Heusler ScCu2Ga was studied in DFT-PBEsol, where its cell volume per atom equals 14.2 Å3/atom. When ScCu2Ga (Fm-3m) is measured, the volume is 14.59 Å³/atom (diffraction).
Sr2Ca2Mg2AsP3 (Cm) was studied in DFT (LDA), where its ΔH_f equals -1.15 eV/atom.
Within DFT-PBEsol, Cs2RbNbSe3Te (Cm) is found to have a cell volume per atom of 38.9 Å3/atom.
InGa2Al2P5 (R3m) was studied in DFT-PBEsol, where its polycrystalline transverse sound velocity equals 3.510 km s⁻¹ and its θ_D from the mean sound velocity equals 419.6 K.
SbNbO4 (Cmc21) was studied in DFT (r2SCAN) (remark: without LO-TO splitting), where its maximum zone-center phonon frequency (no LO-TO splitting) equals 887 cm-1.
Within DFT (LDA), Au7Sn (Fm-3m) is found to have a D(E) averaged from about 0.2 eV below to about 0.2 eV above E_F of 0.310 states/eV per atom.
TiSn2Se6 (P-31m) was studied in r2SCAN+D3(BJ), where its ΔH_f equals -0.66 eV/atom.
Within DFT (r2SCAN), HfSeH2 (Pmn21) (+2% uniaxial strain along [100]) is found to have a length of lattice vector a of 3.555 Å, a cell parameter along the b axis of 4.996 Å, a c-axis lattice parameter of 5.463 Å, a ρ_calc of 8.879 g/cm^3, a mean distance to the closest neighbouring atom of 2.137 Å and a distance from hydrogen to the closest atom in its first coordination shell of 1.994 Å.
Ca2Al3GaTe8 (Pm) was studied in hybrid DFT (HSE06), where its computed E_g equals 1.73 eV.
Within LDA+SOC, GaAl2N3 (I4/mmm) (-0.8% biaxial strain in the (001) plane) is found to have a computed minimum vertical band gap of 3.522 eV. Experiment gives GaAl2N3 (alloy, P63mc) a band gap of 4.87 eV (film, optical transmittance and reflectance).
Ti2Rh (I4/mmm) was studied in optB88-vdW, where its computed E_g equals 0.00 eV. Experimentally, Ti2Rh (phase not stated) has a band gap of 0 eV (a metal, no gap).
MgLaRu2Ge2 (P4mm) was studied in DFT-PBEsol, where its product of resistivity and electron mean free path in the ab plane equals 21.81 10⁻¹⁶ Ω m², its bulk resistivity × MFP, c direction equals 31.77 10⁻¹⁶ Ω m², its Poisson's ratio (Hill) equals 0.299, its aggregate compressional wave velocity V_P equals 4.623 km s⁻¹, its polycrystalline transverse sound velocity equals 2.475 km s⁻¹ and its θ_D from the mean sound velocity equals 305.9 K.
Within PET-OMAD-S+D3(BJ) (machine-learned potential), In5P4As (I-4m2) is found to have a G_H of 29.48 GPa, an E_VRH of 77.12 GPa, a C11 of 113.5 GPa, a C12 of 32.68 GPa, a C13 of 54.71 GPa and a C33 of 91.83 GPa.
Within hybrid DFT (HSE06), Lu2S3 (P21/m) is found to have a computed E_g of 2.91 eV. In experiments on Lu2S3 (R-3c), the band gap is 3.2 eV.
MgY3N (Pm-3m) (-1.5% biaxial strain in the (001) plane) was studied in SCAN, where its computed E_g equals 0.00 eV.
Within DFT-PBEsol, TiV4W (F-43m) is found to have a D(E) averaged from about 0.2 eV below to about 0.2 eV above E_F of 1.504 states/eV per atom, a G_H of 44.08 GPa, an E_VRH of 123.5 GPa, a C11 of 280.8 GPa, a C12 of 169.4 GPa and a C44 of 37.68 GPa.